Calculated properties

| formula | space group | case | functional | remark | result | measured |
|---|---|---|---|---|---|---|
| Ga3 In3 P1 Sb5 | Pmm2 | - | r2SCAN meta-GGA | doubtful | reflectance (589 nm) 70.91 %; index of refraction at 589 nm 2.989; absorption index k at 589 nm 5.019; index of refraction at 193 nm 0.608 | - |
| AgAlS2 | Pna21 | - | HSE06 hybrid DFT | - | cell length a 6.627 Å; unit-cell parameter b 8.033 Å; lattice parameter c 6.459 Å; calculated density 3.844 g/cc; avg. NN distance r_NN 2.329 Å | AgAlS2 (chalcopyrite, I-42d): density = 3.94 g/cm³ |
| Mn1 Pb3 Ru4 | I4/mmm | biaxially strained by +0.8% in the (001) plane | r2SCAN meta-GGA | - | strain component in the direction normal to (001) -0.678 % | - |
| Co1 Ga1 Rh1 Ti1 | F-43m | - | HSE06 hybrid DFT | not the ground state | calculated band-gap energy 0.00 eV | - |
| Co1 Mo3 Ni2 Si3 | P3m1 | - | MACE-MPA-0 (machine-learned potential) | - | formation energy 0.03 eV per atom | - |
| Co3 Nb1 Ru1 Ta1 | R3m | biaxially strained by +2.4% in the (11-20) plane | DFT-LDA | - | magnetic moment 0.02 μ_B/atom | - |
| Sc3Sn | Pm-3m | - | SCAN | - | formation energy -0.47 eV per atom | - |
| Cu2 Ga2 Hg1 S5 | Cm | - | r2SCAN meta-GGA | - | calculated band-gap energy 0.33 eV | - |
| Ba1 Ge1 Ir1 O6 | P312 | +2% equibiaxial strain in (0001), other strain components zero | DFT (PBEsol) | - | calculated band-gap energy 0.00 eV | - |
| At1 N1 Ti1 | Pmmn | - | HSE06+D3(BJ) | - | volume 20.4 Å³ per atom | - |
| In9 Ir2 Sr1 | P6/mmm | - | DFT (PBEsol) | - | DOS near E_F (about ±0.4 eV) 0.310 states/eV per atom | - |
| calcite-type FeBO3 | - | uniaxial strain ε = +2% along [0001] | DFT (PBEsol) | - | volume 8.9 Å³ per atom | unstrained FeBO3 (R-3c): volume = 8.95 Å³/atom (diffraction) |
| Cu3 F8 Te1 | C222 | fixed Ag3TeF8 cell | DFT (PBEsol) | - | magnetic moment 0.08 μ_B/atom | - |
| Au1 Ge1 Sb1 | F-43m | uniaxial strain ε = +2% along [110] | r2SCAN-L | - | DOS near E_F (about ±0.2 eV) 0.282 states/eV per atom; avg. Fermi velocity v_F 7.229 10⁵ m/s; strain energy 0.826 meV/atom; axial stress under uniaxial loading (tensile positive) 0.604 GPa | - |
| S6 Si5 | C2/m | - | DFT (PBEsol) | - | volume 17.0 Å³ per atom | - |
| Cd1 Pb5 Se1 Te5 | P3m1 | - | HSE06 hybrid DFT | - | calculated minimum direct band gap 1.211 eV; hole effective mass (harmonic mean over directions) 0.214 m₀ | - |